[DFT-PBE] SrCa3Sc2Ru2O12 (R3): cell volume per atom = 12 Å³/atom
[DFT-PBEsol] Ti2VN3 (I4/mmm), (001) face, film thickness 6.3 Å: work function Φ = 3.0 eV
[DFT-PBE] NbSi3C4 (P3m1), B_C (site 2 of 4), 1 out of 16: substitution energy E_sub = 1.1 eV
[WC] Heusler MnNi2Sb, (110) face, film thickness 6.3 Å: density of states within about 0.2 eV of the Fermi energy = 0.715 states/eV per atom, spin polarization around the Fermi energy = -14.64 %, largest local magnetic moment (spin contribution) = 3.695 μ_B
[DFT-HSE06] GeSi2N4 (Pm): calculated widest gap in the density of states around EF = 5.105 eV, calculated electronic gap between occupied and empty levels = 5.105 eV
[rigid-ion Morse (force field)] ScAlO3 (R3c): stiffness matrix element C44 = 95.61 GPa, ν (Hill average) = 0.285, longitudinal sound speed in the polycrystalline material = 9.434 km s⁻¹, vt (polycrystal) = 5.173 km s⁻¹, Debye temperature (elastic) = 796.0 K; vs observed: ScAlO3 (Pnma): longitudinal speed of sound = 9.25 km/s (polycrystal, bulk density 4.15 g/cm3), transverse speed of sound = 4.86 km/s (polycrystal, bulk density 4.15 g/cm3)
[DFT-PBEsol] AlGaO3 (R3c), (11-20) face, film thickness 7.3 Å: IP = 7.1 eV
[r2SCAN+D3(BJ)] stannous tungstate (SnWO4) (I41md): calculated E_gap = 0.0 eV; vs observed: SnWO4 (β, P213): band gap = 2.7 eV (approximate)
[PBE+D4] B2 LaZn (remark: doubtful: it includes the strain energy of another functional's geometry): formation energy from the elements = -0.3 eV atom⁻¹; vs observed: formation enthalpy = -60 kJ/mol (give or take 0.053, at 298 K, by solution calorimetry in tin)
[DFT-PBE] Au3Zn (P-6m2): unit-cell parameter a = 2.955 angstrom, cell parameter along the c axis = 9.086 angstrom, mass density = 15.86 g cm⁻³, mean nearest-neighbour (NN) spacing = 2.771 angstrom, average distance between Au and its 12 nearest neighbours = 2.921 angstrom
[DFT-PBE] H2PbFe2As2O10 (C2/m), Pt substituting for Fe, 16.7% Pt (remark: not the ground state): total magnetization of the cell = 24 μ_B, largest local magnetic moment (spin contribution) = 3.718 μ_B
[DFT-PBEsol] Nb5Se2S2 (C2/m), (001) surface, 6.9 Å film: mean nearest-neighbour (NN) spacing = 2.535 angstrom, extent of the slab's atomic coordinates along the surface normal = 4.849 angstrom, shortest interatomic distance = 2.462 angstrom
[r2SCAN+D3(BJ)] Cu3Sn (P63/mmc), Pb_Sn, 25% Pb-doped: density of states within about 0.4 eV of the Fermi energy = 0.275 states/eV per atom
[r2SCAN+D4] In2Al4Ga2As5N3 (Pm) (remark: doubtful: it includes the strain energy of another functional's geometry): formation energy from the elements = -0.4 eV atom⁻¹
[revPBE] NbW3S8 (Pmm2), neutral V_S (site 2 of 4), relative to the pure elements, supercell of 24 atoms (remark: doubtful: it includes the strain energy of another functional's geometry): formation energy E_f = 2.4 eV
[DFT (LDA)] MgCdTe2 (P3m1), (11-20) face, film thickness 9.2 Å: IP = 5.8 eV
[DFT-PBEsol] HfNbCN (R3m), Ta_Nb, 1 out of 7: substitution energy E_sub = 0.0 eV
[DFT-PBEsol] Tl4BrCl3 (Pm-3m): formation energy referenced to the Fm-3m phases of TlBr and TlCl = 6.310 meV per atom
[B3LYP] Sn5SiGe6 (P31m), neutral V_Ge (site 3 of 3), 36-site supercell (remark: doubtful: the step to a band edge, which was taken from another method's bands, may not hold here): calculated widest gap in the density of states around EF = 0.738 eV, calculated electronic gap between occupied and empty levels = 0.738 eV
[DFT-PBEsol] MnPd2 (Pnma): unit-cell parameter a = 5.399 angstrom, lattice constant b = 3.930 angstrom, cell parameter along the c axis = 8.039 angstrom
[SCAN] Zn2SeTe (P3m1), (11-20) face, film thickness 10.3 Å (remark: doubtful: it includes the strain energy of another functional's geometry): surface energy = 0.3 J m⁻²
[HSEsol] Sb2Se2Te (R-3m), 2D sheet, thickness of 3 layers: E_vac − E_CBM = 4.8 eV
[DFT-PBEsol] scheelite-type lead(II) tungstate, (001) face, film thickness 11.9 Å: IP = 7.1 eV
[DFT-PBE] ZrTiSi2 (Pmc21): formation energy from the elements = -0.8 eV atom⁻¹
[DFT-PBE] cobalt monoselenide (CoSe) (P63/mmc), (10-10) face, film thickness 9.2 Å (remark: doubtful: it includes the strain energy of another functional's geometry): surface energy = 0.5 J m⁻²
[DFT-r2SCAN] PtCu5 (C2/m): unit-cell parameter a = 10.75 angstrom, lattice constant b = 2.692 angstrom, cell parameter along the c axis = 5.231 angstrom, mass density = 11.60 g cm⁻³, mean nearest-neighbour (NN) spacing = 2.522 angstrom, lattice angle β of the conventional cell = 104.0 °
[SCAN] anti-CdCl2-type cesium monoxide, (11-20) face, film thickness 6.2 Å: E_vac − E_CBM = 1.3 eV; vs observed: Cs2O (R-3m): electron affinity = 0.6 eV
[DFT-PBE] Ni4CuAuIn6 (Immm): formation energy from the elements = -0.2 eV atom⁻¹
[DFT-PBE] CaPbF4 (R-3m), In_Pb, -1% biaxial strain in the (0001) plane (cubic {111}), 1 in 4 substituted: calculated widest gap in the density of states around EF = 2.481 eV, calculated electronic gap between occupied and empty levels = 0.274 eV
[DFT (LDA)] Ta2NbC3 (Immm), neutral V_Nb, 30-site supercell: density of states within about 0.4 eV of the Fermi energy = 0.278 states/eV per atom
[HSE06@PBE] epsilon-gallium(II) telluride, 2D sheet, 1 ML: calculated E_gap = 2.1 eV; vs observed: GaTe (C2/m): band gap = 1.67 eV (nanostructure, 4 layers, room-temperature photoluminescence peak)
[PBE+D3(BJ)] AgGaBr4 (C2/m), sheet, 2 layers: cleavage energy = 0.2 J m⁻²